Calculations on monoclinic Mo₃Cu₂YbO₁₂ (P2₁/m, No. 11) with r2SCAN+U (remark: One compound that might be among its lowest competing phases, YbCuMo2O8 (from the Materials Project, space group Pbca, with 96 atoms in its primitive cell), went uncalculated, so the energy above the hull may be too low) yield an energy above the ground-state hull of 0.0 meV per atom.